Calculated properties

## zinc aluminate spinel
rigid-ion Morse (force field) results
max. Γ phonon freq. (computed cell): 959.4 1/cm

## cubic CsCdCl3 (Pm-3m)
PBE0 results
calculated E_gap: 3.5 eV
measured: CsCdCl3 (P63/mmc): optical gap 4.75 eV (optical absorption)

## Mo3Ag (P4/mmm)
PBEsol results
elastic Debye temperature θD: 338.0 K

## antifluorite beryllium carbide, +1.6% biaxial strain in the (001) plane, other dimensions held
PBEsol results
ΔE vs. the undeformed cell: 5.340 meV atom⁻¹
mean in-plane normal stress in the tension-positive convention: 9.034 GPa

## rock-salt niobium carbide
PBEsol results
resistivity ρ at 300 K: 18 μΩ·cm
measured: resistivity 51 μΩ cm (cubic)

## hexagonal hafnium diboride, at 10 GPa
PET-MAD-S 1.6 (machine-learned potential) results
atomic volume: 9 Å³/atom
measured: HfB2 (P6/mmm) at ambient pressure: volume 9.90 Å³/atom (diffraction)

## rock-salt KCl (Fm-3m), at 4 GPa
PBEsol results
bulk elastic modulus: 37 GPa
measured: KCl (sylvite, Fm-3m) at ambient pressure: bulk modulus 17 GPa (298 K)

## InAg2Au (P-3m1)
PBEsol results
remark: without LO-TO splitting
highest optical phonon frequency at Γ: 166 1/cm